{"formula": "Au1 Bi1 K1 Rb1", "sg": "Pbcm", "xc": "r2SCAN+rVV10", "energy of formation [eV/atom]": -0.49}
{"formula": "Al1 H2 Mn4 Ti4", "sg": "Cmcm", "xc": "r2SCAN", "energy of formation [eV/atom]": -0.28}
{"formula": "β-gallium sesquiselenide", "sg": "Cc", "experiment": "Ga2Se3 (phase not stated): formation enthalpy = -406 kJ/mol (298 K, emf cell)", "xc": "r2SCANh", "energy of formation [eV/atom]": -0.74}
{"formula": "Hf1 Ni2 Si2 Y1", "sg": "P-6m2", "xc": "r2SCAN", "energy of formation [eV/atom]": -0.87}
{"formula": "Li2Y2FeS5", "sg": "Cm", "xc": "r2SCAN", "energy of formation [eV/atom]": -1.79}
{"formula": "Bi5 Ga2 Ge3", "sg": "Pm", "xc": "r2SCAN+rVV10", "energy of formation [eV/atom]": 0.05}
{"formula": "Al6 B1", "sg": "R-3m", "xc": "r2SCAN", "energy of formation [eV/atom]": 0.02}
{"formula": "Cu6 Sn1", "sg": "P-3", "xc": "r2SCAN", "energy of formation [eV/atom]": 0.03}
{"formula": "Ge1 N1", "sg": "P6_3/mmc", "case": "spin-unpolarized", "xc": "r2SCAN", "energy of formation [eV/atom]": 0.07}
{"formula": "Ga2 S5 Ti1", "sg": "P2_1/c", "xc": "r2SCAN+rVV10", "energy of formation [eV/atom]": -0.98}
{"formula": "Fe2 P1 Tc1", "sg": "I-4", "xc": "r2SCAN", "energy of formation [eV/atom]": -0.29}
{"formula": "Ag4 Mn1 O3 S1", "sg": "Pm", "xc": "r2SCAN+rVV10", "energy of formation [eV/atom]": -0.74}
{"formula": "Cu2RuO5", "sg": "Imma", "xc": "r2SCAN", "energy of formation [eV/atom]": -0.76}
{"formula": "Al3 Sb3 Si4", "sg": "Pc", "xc": "r2SCAN+rVV10", "energy of formation [eV/atom]": -0.09}
{"formula": "Ag3GaSnO5", "sg": "P-1", "case": "no spin", "xc": "r2SCAN+rVV10", "energy of formation [eV/atom]": -1.19}
{"formula": "La2 Ni17", "sg": "P6/mmm", "xc": "r2SCAN", "energy of formation [eV/atom]": -0.04}
{"formula": "NbS3-HP", "sg": "P21/m", "xc": "r2SCAN+rVV10", "energy of formation [eV/atom]": -0.97}
{"formula": "Sc2FeCo", "sg": "I4/mmm", "xc": "r2SCAN", "energy of formation [eV/atom]": -0.07}
{"formula": "Be1 Mn1", "sg": "P4/mmm", "case": "spin-unpolarized", "xc": "r2SCAN", "energy of formation [eV/atom]": 0.25}
{"formula": "Fe7 Nb2 Ti3", "sg": "P-3m1", "xc": "r2SCAN", "energy of formation [eV/atom]": -0.07}
{"formula": "Freon 31 (CH2ClF)", "sg": "P2_1", "xc": "rev-vdW-DF2", "energy of formation [eV/atom]": -0.64}
{"formula": "Cs7(CN)Br6", "sg": "Cm", "xc": "r2SCAN", "energy of formation [eV/atom]": -1.70}
{"formula": "Al1 B1 Co1", "sg": "C2/m", "xc": "r2SCAN", "energy of formation [eV/atom]": -0.26}
{"formula": "Li2 Nb3 O3", "sg": "R-3m", "xc": "r2SCAN", "energy of formation [eV/atom]": -1.85}
{"formula": "Ir2 O6 W1", "sg": "Pna2_1", "xc": "B3LYP", "energy of formation [eV/atom]": -1.43}
{"formula": "Al3 Fe1 Ni2", "sg": "P-3m1", "xc": "r2SCAN", "energy of formation [eV/atom]": -0.52}
{"formula": "Ba3 Ir1 O5", "sg": "Pnnm", "xc": "r2SCAN", "energy of formation [eV/atom]": -2.29}
{"formula": "Mn2MoN3", "sg": "Cm", "xc": "r2SCAN", "energy of formation [eV/atom]": -0.53}
{"formula": "Bi4 Te5", "sg": "P-3m1", "experiment": "formation enthalpy = -149.2 kJ/mol (powder, 298 K, EMF of concentration cells)", "xc": "r2SCAN+rVV10", "energy of formation [eV/atom]": -0.25}
{"formula": "B3 Co4 Fe3", "sg": "P6_3mc", "xc": "r2SCAN", "energy of formation [eV/atom]": -0.16}
{"formula": "Bi1 I1 Li2 O5", "sg": "Pnnm", "xc": "r2SCAN+rVV10", "energy of formation [eV/atom]": -1.29}
{"formula": "As1 Bi1 S3", "sg": "P2_1/c", "xc": "r2SCAN+rVV10", "energy of formation [eV/atom]": -0.24}